Calculated properties

formula  symmetry  case  method  remark  result  expt.
ordered MgSn0.5Si0.5N2  I-42m, #121  -  HSE06  -  volume 12.0 Å³ per atom  -
NaAg2GeSi  I4mm  -  PET-OMat-S (machine-learned potential)  -  elastic constant C44 13.50 GPa; Poisson's ratio (Hill average) 0.363; longitudinal speed of sound in a polycrystal 3.685 km/s; transverse speed of sound in a polycrystal 1.710 km/s; elastic Debye temperature 209.7 K  -
CdCa2Sb2  Cmc21, #36  -  PBEsol  -  volume 28.5 Å³ per atom  CdCa2Sb2 (Pnma): volume = 29.25 Å³/atom (120 K, diffraction)
CaB2O4  Cccm, #66  -  MACE-MPA-0 (machine-learned potential)  -  volume 10.0 Å³ per atom  CaB2O4 (Pccn): volume = 10.35 Å³/atom (diffraction)
Ag3CsF6  Cmmm, #65  -  LDA  -  formation energy -1.62 eV per atom  -
Ba2HfSnS6  Pmn21  -  M05-2X  -  calculated smallest direct gap 4.715 eV  -
rhombohedral NbKO3  -  -1.5% isotropic strain within the (11-20) plane  PET-OMAD-S (machine-learned potential)  -  energy relative to the unstrained cell 4.471 meV/atom; mean in-plane stress, positive in tension -3.896 GPa  -
ordered BaPdSe0.5S1.5  Pm, #6  -  HSE06  -  calculated band gap 1.48 eV  -
SnZrHfSe6  R-3, #148  0% unlike-species pairs, R-3 ordering  HSE06+D3  -  calculated band gap 0.68 eV  -
SnAuCu2  P4/mmm, #123  -  PBEsol  -  density of states within about 0.2 eV of the Fermi level 0.300 states/eV per atom  -
Mg2Fe2Ge2N  C2/m  +1% biaxial strain in the (010) plane  PET-MAD-S 1.6 (machine-learned potential)  -  volume 14.2 Å³ per atom  -
ordered Mg0.2Cd0.8O  I4/m, #87  uniaxial ε_[100] = +2%, ε⊥ = 0  HSE06  -  calculated smallest direct gap 2.407 eV; uniaxial stress, positive in tension 3.911 GPa  -
AgPS  Pnma, #62  shear strain of +4.5% between the [010] and [100] directions  TPSS  -  calculated smallest direct gap 0.343 eV  -
Pb7STe6  C2/m, #12  -  PBEsol  -  calculated band gap 0.52 eV  -
Bi4Sb2Se3  P-3m1, #164  -  rev-vdW-DF2  -  calculated smallest direct gap 0.439 eV  -
CoCaSr2S6  P21/c, #14  spins antiparallel between neighbouring (001) planes  HSEsol  -  calculated band gap 0.20 eV  -
Ir3FeHf4  I4/mmm, #139  -  r²SCAN  doubtful  bulk modulus 200 GPa  -
Fe2MgSr3O9  P-3m1, #164  using the Ba3MgFe2O9 cell parameters  PBEsol  -  largest spin moment on one atom 2.291 μB  -
ScInSe2  P-3m1  -  PET-MAD-S 1.6 (machine-learned potential)  -  lowest optical phonon at the zone centre (negative if imaginary) -25.13 cm⁻¹  -
C10H12N2  Cc  -  PET-OMat-S+D3(BJ) (machine-learned potential)  doubtful: it relaxed to a cell whose proportions differ from the given one's by over 8%; without LO-TO splitting  highest zone-center phonon 3116 cm⁻¹  -
SnWMoS6  P3m1  -  r²SCAN+rVV10  -  density 5.563 g/cm³; mean distance to the nearest neighbour 2.464 Å; lattice constant a 3.398 Å; lattice constant c 17.63 Å; mean distance from the W site to its 6 nearest neighbours 2.443 Å  -
RhIrMnHf  F-43m, #216  -  SOGGA11  -  magnetic moment 1.20 μB per atom  -
Fr2AsOF5  I4mm, #107  -2.4% uniaxial deformation along [110]  LDA  -  volume 19.6 Å³ per atom  -
Ni3Au2Ga2  C2/m  on the lattice of Pd3Au2Ga2  r²SCAN  -  elastic Debye temperature 130.9 K  -